DFT results

tetragonal MgSc2Sn (P4/mmm), neutral magnesium antisite on the tin site (MgSn), supercell size: 32 atoms | DFT-HSE06 | density of states within about 0.4 eV of the Fermi level: 0.728 states/eV per atom
monoclinic Cd2Hg2Zn3Te7 (Cm), neutral cadmium antisite on the mercury site (CdHg) (site 2 of 2), supercell size: 42 atoms, reference: pure elements | DFT-r2SCAN | formation energy: -0.75 eV
monoclinic Y2CuAgSe4 (Pm) | DFT-PBEsol (remark: doubtful) | mean electronic relative permittivity: 9.522 | long-wavelength refractive index (mean over directions): 3.086
GdSi, film, in (010) orientation,, approximately 8 Å thick, with La on the outermost Gd sites | DFT-PBEsol | density of states within about 0.2 eV of the Fermi level: 0.651 states/eV per atom | spin polarisation near the Fermi level: -7.54 % | largest spin moment on one atom: 7.112 μB
hexagonal SrCaPt6Ga4 (P6/mmm) | r²SCAN+SOC | volume: 18.0 Å³ per atom
monoclinic Cs2KRbTe6 (Cm) | MGGAC (remark: doubtful) | hole mass (harmonic mean over directions): 1.597 m_e
hexagonal MnPd3 (P6_3/mmc) | HSE12s | density of states within about 0.4 eV of the Fermi level: 0.465 states/eV per atom | spin polarisation near the Fermi level: -51.52 % | largest spin moment on one atom: 4.580 μB [lab value: MnPd3 (I4/mmm): ordered moment = 4 μB (powder, for Mn, neutron diffraction)]
A15 V3Ir (Pm-3n), Ge substituting for Ir, 1 in 8 | DFT-HSE06 | density of states within about 0.4 eV of the Fermi level: 0.510 states/eV per atom
tetragonal La2Rh4AgAs3 (P-4m2) | r²SCAN+SOC | density of states within about 0.4 eV of the Fermi level: 0.517 states/eV per atom
TiWO5 (Cm), (010) surface, 3.8 Å film | DFT-PBEsol | surface energy: 0.50 J/m²
CoNi4Cu3 (P3m1), (11-20) surface, 4.9 Å film | SevenNet-0 (machine-learned potential) | surface energy: 1.81 J/m²
tetragonal YAgS2 (P-42_1m) | MS1 | hole mass (harmonic mean over directions): 0.671 m_e
Sc2Ti2N3 (P-1), C substituting for N (next to 4 Sc and 2 Ti), 1 in 15 | HSE12 | density of states within about 0.4 eV of the Fermi level: 0.271 states/eV per atom
orthorhombic MgCdAgCu (F222) | DFT-HSE06 | theoretical band gap: 0.00 eV
orthorhombic La4CoBiSb (Amm2) | DFT-HSE06 | theoretical band gap: 0.00 eV
RbNaTa2O6 (P4/mmm), neutral O vacancy (2-fold site), 30-atom cell, from the pure elements | BLYP (remark: doubtful: it includes the strain energy of another functional's geometry) | formation energy: 5.91 eV